Calculated properties

r²SCAN+rVV10 predicts that a (110) slab of B2 MnRh (12.7 Å film) has a computed band gap of 0.00 eV. DFT (PBE) predicts that a (010) slab of monoclinic HfZrSi₂ [P2₁/m] (7.6 Å film) (remark: doubtful) has a mean density of states in a window of roughly ±0.2 eV centred on EF of 0.451 states/eV per atom. r2SCAN meta-GGA predicts that trigonal BaSrMnSnO₆ [P3m1] (remark: doubtful: it includes the strain energy of another functional's geometry) has a formation energy from the elements of -2.40 eV per atom. rev-vdW-DF2 predicts that a sheet of Fe2PBr [P4mm] (2 layers) (remark: doubtful) has a work function φ of 4.62 eV. PBE+D3(BJ) gives Br substituting for S (next to 3 In) in InGaS2 [P-6m2] (25% Br) a cell length a of 3.703 Å, a lattice constant c of 16.27 Å, an average of the 3 shortest interatomic distances from the doping site of 2.871 Å and a ΔV/V (per-atom volumes) of 1.104 %. PW91 predicts that a neutral Al vacancy in Ga2AlN3 [P3m1] (24-atom cell, from the pure elements) (remark: doubtful: it includes the strain energy of another functional's geometry) has an E_f of 8.51 eV. r2SCAN meta-GGA gives the (110) surface of ZrPtSn [F-43m] (6.8 Å film) a surface formation energy of 1.92 J/m^2. DFT (PBE) predicts that tetragonal AgReO₄ [I4₁/a] has a volume of 15.1 Å³ per atom. In the lab, it shows a volume of 14.18 Å³/atom (297 K, diffraction). DFT (PBE) predicts that a (110) slab of tetragonal Hf₃TiCN₃ [P4mm] (11.3 Å film) (remark: doubtful) has a mean density of states in a window of roughly ±0.2 eV centred on EF of 0.311 states/eV per atom. DFT (PBEsol) gives a (110) slab of tetragonal HfTiN₂ [P4/mmm] (4.4 Å film) a surface formation energy of 1.64 J/m^2. DFT (PBEsol) predicts that the Se_Te defect (site 2 of 2) in monoclinic CsRbIn₂Te₄ [C2] (1 in 16) has a ΔE_sub of -0.38 eV. DFT (PBEsol) gives the Ge_Al defect (next to 1 As and 3 P) in rhombohedral Al₂PAs [R3m] (1 in 14) (remark: doubtful) a ΔE_sub of 1.88 eV.